Computed values

| Crystal | Space group | Case | Theory | Remark | Result | measured |
|---|---|---|---|---|---|---|
| MgZrSb | P4/nmm, #129 | - | HSE06 | - | lowest optical-branch frequency at the BZ center (negative for an imaginary mode) 96.63 cm-1 | - |
| Gd3GaO | Pm-3m, #221 | under uniaxial strain of -3.6% in the [001] direction | PBEsol | not the ground state | D_calc 9.111 g cm⁻³; average nearest-neighbor distance ⟨dNN⟩ 2.508 Å; distance from gadolinium to the closest atom in its first coordination shell 2.265 Å; maximum distance from Gd to its first-shell neighbors 2.368 Å; avg. transverse strain εT 0.797 % | - |
| Co3Ga | Fm-3m, #225 | - | AM05+SOC | - | calculated Eg 0.0 eV | - |
| AuInTe4 | C2/m | +1.5% biaxial strain in the (001) plane | PET-OMat-S (machine-learned potential) | without LO-TO splitting | highest phonon wavenumber at q = 0 (without LO–TO splitting) 175 cm-1 | - |
| Be2SeS | Imma | - | r2SCAN+D3(BJ) | - | electron effective mass 0.48 m_e | - |
| BaSrZnB2O6 | Cm, #8 | - | mTASK | - | electron effective mass 0.52 m_e | - |
| ordered Hg0.25Mg0.75Se0.25Te0.75 | Amm2, #38 | - | r2SCAN+D4+SOC | - | V/N 32 Å³ per atom | - |
| Ni2CoGa | F-43m | - | WC | doubtful: it includes the strain energy of another functional's geometry | formation energy from the elements -0.2 eV atom⁻¹ | - |
| BaMg2O3 | Immm, #71 | - | r2SCAN | - | V/N 13 Å³ per atom | - |
| Cd3HgTe4 | R3m | - | B3PW91 | - | calculated Eg 1.1 eV | Cd0.75Hg0.25Te (alloy, F-43m): optical gap 1.03 eV (film, electrodeposited, annealed at 300 C, optical absorption) |
| GaAlBiSb | Cc, #9 | [001]–[010] shear strain: +4.5% | SOGGA | - | E_strained − E_unstrained 5.191 meV/atom; tangential stress 1.250 GPa | - |
| Y2Rh3Cu | R-3m | - | PBEsol | - | elastic modulus C33 245.6 GPa; elastic modulus C44 42.00 GPa; isotropically averaged Drude plasma energy 4.112 eV; in-plane Drude plasma frequency 4.143 eV; ħω_p,c 4.052 eV; direction-averaged ρλ 11.53 10⁻¹⁶ Ω m² | - |
| Mg3YAu4 | P4/mmm, #123 | - | PET-OMAD-S (machine-learned potential) | without LO-TO splitting | highest phonon wavenumber at q = 0 (without LO–TO splitting) 257 cm-1 | - |
| Hf2InN | P63/mmc, #194 | +3% (11-20) biaxial strain, out-of-plane dimension fixed | PET-MAD-S 1.6 (machine-learned potential) | - | E_strained − E_unstrained 25.12 meV/atom; direction-averaged in-plane stress σip (positive for tension) 7.431 GPa | - |
| Ir2CuSn | Fm-3m, #225 | - | PBEsol | - | formation energy from the elements 0.0 eV atom⁻¹ | - |
| HgTlAs3O6 | R3, #146 | - | MACE-MPA-0 (machine-learned potential) | - | V/N 21 Å³ per atom | - |
| Ir4Cu3 | R3, #146 | - | r2SCAN | - | lowest optical-branch frequency at the BZ center (negative for an imaginary mode) 99.90 cm-1 | - |
| Na2YBiTe4 | P2/m, #10 | - | HSE06 | - | D_calc 5.486 g cm⁻³; average nearest-neighbor distance ⟨dNN⟩ 3.142 Å; lattice parameter a 7.724 Å; b-axis length 4.438 Å; cell length c 7.966 Å; ∠(a, c) of the conventional cell 108.7 ° | - |
| Zn3STe2 | P-3m1, #164 | - | MS-B86bl | - | formation energy from the elements -0.2 eV atom⁻¹ | - |
| Sn4HfS4Se6 | P3m1, #156 | - | PET-OMAD-S+D3(BJ) (machine-learned potential) | - | V/N 23 Å³ per atom | - |
| V3S2 | I4/mmm | - | PBEsol | - | average DOS within approximately ±0.2 eV of the Fermi level 0.681 states/eV per atom | - |
| delafossite PdCoO2 | - | - | HSE06 | - | calculated Eg 0.0 eV | band gap 0 eV (a metal, no gap) |
| TaV2 | I4/mmm, #139 | - | LDA | - | average DOS within approximately ±0.2 eV of the Fermi level 1.356 states/eV per atom; ⟨vF⟩ 3.755 10⁵ m/s | - |
| WMo2Ta | P4/mmm | - | LDA | - | formation energy from the elements -0.1 eV atom⁻¹ | - |